Computed values

Compound  Symmetry  System  expt.  Method  Result
Ga2BiAs  I-42d  face: (0 0 1)  -  r2SCAN+rVV10, with faces that a learned potential relaxed and DFT didn't  formation energy of a 5 nm nanoparticle from MLIP-relaxed slabs (no DFT relaxation) -0.045 eV per atom
distorted inverse spinel lithium copper vanadate  -  -  -  DFT (r2SCAN)  Debye-averaged speed of sound 3.78 km s⁻¹; max. P-wave velocity VP over all directions 7.83 km s⁻¹; lowest elastic wave velocity along any direction 2.77 km s⁻¹; longitudinal acoustic impedance of the polycrystalline aggregate 27.4 MRayl; κ_min (Cahill, 300 K) 1.29 W/(m·K)
Mn3FeSi4  R3  double counting: fixed, kelvin: 600  -  r2SCAN+DMFT at 600 K with a fixed double counting, paramagnetic  DMFT-calculated electronic gap of the paramagnet 0.0 eV
chalcopyrite CdSnAs2  I-42d  -  band gap = 0.26 eV  hybrid DFT (HSE06)  calculated electronic band gap 0.3 eV
BaRuP  P4/nmm  -  -  r2SCAN+rVV10  volume per atom 27 A^3/atom
ZnMn2S4(100) surface  Fd-3m  -  -  DFT (r2SCAN)  specific surface energy 0.5 J m-2
Zn2MnO4  Pbam  -  -  DFT (r2SCAN)  ΔEf -1.8 eV per atom
LiNbO3-type magnesium metastannate  -  -  MgSnO3 (phase not stated): optical gap = 3.38 eV (film, direct allowed, spray-deposited from 1:1 Mg:Sn solution, annealed at 500 C, Tauc plot)  hybrid DFT (HSE06)  calculated min. direct gap 4.26 eV; calculated fundamental gap including spin–orbit effects 4.14 eV
Lu2O2S (lutetium oxysulphide)  P-3m1  (01-11) surface  -  band alignment in G0W0 (on r2SCAN's bands)  G0W0 ionization potential 6.83 eV; E_vac − E_CBM (G0W0, most stable face) 2.07 eV
SrSbF5  Pbcm  -  volume = 15.55 Å³/atom (diffraction)  r2SCAN+rVV10  volume per atom 15 A^3/atom
Na2TiO3  C2/c  -  Na2TiO3 (A): formation enthalpy = -1576.1 kJ/mol (298 K)  DFT (r2SCAN)  ΔEf -2.7 eV per atom
PdGa7Al8Sb16  P1  -  -  DFT-PBEsol  ΔEf -0.1 eV per atom